{"compound": "CaPd2Zn2", "space_group": "Fmmm", "method": "HSE", "calculated E_g [eV]": 0.00}
{"compound": "Mg2SnSiAs4", "space_group": "I-4", "system": "on the lattice of Cd2SnSiAs4", "method": "HSE", "calculated E_g [eV]": 1.71}
{"compound": "Mg2Cd4S3Se3", "space_group": "P3m1, #156", "system": "external pressure of 1.5 GPa", "method": "HSE", "calculated E_g [eV]": 2.13}
{"compound": "InAlN2", "space_group": "P3m1", "system": "-1% biaxial strain in the (11-20) plane", "method": "GGA-PBEsol", "calculated E_g [eV]": 0.99, "experimental value": "Al0.5In0.5N (alloy, wurtzite, P63mc): optical gap 2.56 eV (film, sputtered on sapphire, degenerate n-type 10^20-10^21 cm-3, Burstein-Moss shifted)"}
{"compound": "In6NP4As", "space_group": "R3", "system": "+2% biaxial strain in the (0001) plane", "method": "LDA", "remark": "doubtful: the gap is so narrow that the bands may be crossed or inverted", "calculated E_g [eV]": 0.04}
{"compound": "Al4NP2Sb", "space_group": "P-4m2", "method": "HSE", "calculated E_g [eV]": 0.80}
{"compound": "CaSe", "space_group": "P63/mmc, #194", "method": "HSE03", "calculated E_g [eV]": 3.24, "experimental value": "CaSe (phase not stated): band gap 3.85 eV (2 K, indirect, X-Γ)"}
{"compound": "Al2Se2Te", "space_group": "I41md", "system": "at 4 GPa", "method": "DD-r2SCANH", "calculated E_g [eV]": 3.53}
{"compound": "YFeC", "space_group": "P4/nmm, #129", "method": "r2SCAN+rVV10", "calculated E_g [eV]": 0.00}
{"compound": "InAl3N2As2", "space_group": "P3m1", "system": "+3.6% shear strain between [1-100] and [11-20]", "method": "HSE12s", "calculated E_g [eV]": 0.00}
{"compound": "CsHO", "space_group": "Cmc21", "method": "DD-RSH-CAM", "calculated E_g [eV]": 7.74}
{"compound": "Y2LuAlO6", "space_group": "R-3, #148", "method": "r2SCAN+D3(BJ)-ATM", "calculated E_g [eV]": 4.75}
{"compound": "BeCdPb2P4", "space_group": "I-4, #82", "system": "in the BeCdSn2P4 lattice", "method": "PBE0", "calculated E_g [eV]": 1.26}
{"compound": "RbTaOBr4", "space_group": "C2, #5", "method": "HSE06+D3(BJ)", "calculated E_g [eV]": 3.28}
{"compound": "LiBeAs", "space_group": "P63mc", "method": "WC", "calculated E_g [eV]": 1.36}
{"compound": "CrAuTe4", "space_group": "P2/m, #10", "method": "GGA-PBEsol", "remark": "not the ground state", "calculated E_g [eV]": 0.00}
{"compound": "Pb2SSe", "space_group": "R-3m, #166", "method": "HSE", "calculated E_g [eV]": 0.67, "experimental value": "PbS0.5Se0.5 (alloy, Fm-3m): band gap 0.33 eV (300 K)"}
{"compound": "TaWRe2P4", "space_group": "Fmm2", "method": "HSE", "calculated E_g [eV]": 0.00}
{"compound": "Sc2SSe2", "space_group": "R-3m, #166", "method": "HSE06+D3", "calculated E_g [eV]": 1.98}
{"compound": "Cr2Ru5Ir", "space_group": "I4/mmm, #139", "method": "LDA", "remark": "not the ground state; doubtful", "calculated E_g [eV]": 0.00}
{"compound": "Zn2Sc6O", "space_group": "Fm-3m, #225", "method": "PBEsol+U", "calculated E_g [eV]": 0.00}
{"compound": "Rb2AgInF6", "space_group": "Fm-3m, #225", "method": "HSE", "calculated E_g [eV]": 3.90}
{"compound": "zincblende MgTe", "method": "LMBJ", "calculated E_g [eV]": 3.43, "experimental value": "band gap 3.5 eV (quoted in the Experimental column of Table 1)"}
{"compound": "Ge3Sn2S5Se5", "space_group": "P3m1, #156", "method": "HSE06+D3(BJ)", "calculated E_g [eV]": 0.46}